Computed values

According to PBEsol, the (110) surface of tetragonal Al2AgNiRu [I4mm] (6.3-Å-thick slab) has a vacuum work function of 4.73 eV.
According to SevenNet-0 (machine-learned potential), a neutral C-on-Si antisite defect (C_Si) in 3C-SiC (54-atom simulation cell, Si-rich chemical potentials) has a formation energy E_f of 4.35 eV.
At the r2SCAN level, orthorhombic Ga3PAs2 [Imm2] shows an average volume per atom of 21.9 Å^3/atom.
At the PBE+D3(BJ) level, a nanosheet of orthorhombic VMoS4 [Pmmn] (1-layer slab) shows a formation energy of -0.88 eV atom⁻¹.
According to PBE, the (11-20) surface of rhombohedral TaTiC [R3m] (7.7-Å-thick slab) has a N(E) within ~0.2 eV of E_F of 0.881 states/eV per atom.
At the PBEsol level, monoclinic In3YO6 [Pc] shows an average volume per atom of 12.7 Å^3/atom.
According to PBEsol, HfScN2 [P4/mmm] has a density ρ of 9.312 g cm⁻³, an average distance from each atom to its closest neighbor of 2.234 Å, a Hf–neighbour distance averaged over the 6 closest atoms of 2.238 Å and a Sc–neighbour distance averaged over the 6 closest atoms of 2.238 Å.
At the PBEsol level, the (11-20) surface of trigonal AlAgS2 [P3m1] (12.2-Å-thick slab) shows an electron affinity χ of 4.32 eV.
At the revTPSS level, the (10-10) surface of wurtzite AlN [P6_3mc] (16.2-Å-thick slab) shows an ionization potential of 5.62 eV. When AlN (P63mc) is measured, the ionisation energy is 9.5 eV (air-exposed epitaxial film, unchanged after sputter and anneal, synchrotron ARUPS).
At the PBE level, rhombohedral AlGa3O6 [R3] shows a theoretical largest energy gap near the Fermi level of 3.306 eV and a theoretical HOMO-LUMO gap of 3.306 eV. As measured, Al0.5Ga1.5O3 (alloy, monoclinic beta, C2/m) has a band gap of 5.15 eV (film, XPS energy loss onset).
According to LDA, Sb substituting for Pt in SnPtS4 [P-3m1] (1 in 4) (remark: doubtful) has a total magnetization of the cell of 0.169 μ_B and a largest on-site spin moment of 0.017 μ_B.
At the HSE06 level, the (11-20) surface of rhombohedral Al3BAs4 [R3m] (9.6-Å-thick slab) shows an electron affinity χ of 4.23 eV.
According to r2SCAN, WMoO5 [Amm2] has a N(E) within ~0.2 eV of E_F of 0.288 states/eV per atom.
According to PBE, the (010) surface of orthorhombic GaTi2Si [Pmc2_1] (10.2-Å-thick slab) has a vacuum work function of 4.23 eV.
According to PBE+D3(BJ), MgSn2O3 [P21/m] has a lattice parameter a of 4.238 Å, a cell parameter along the b axis of 4.000 Å and a c lattice constant of 10.70 Å.
At the PBEsol level, a (110)-cut slab of BiNa (roughly 12 Å in thickness, a {100} face of the cubic parent, outermost sodium substituted with cadmium) (remark: doubtful) shows a N(E) within ~0.2 eV of E_F of 0.350 states/eV per atom.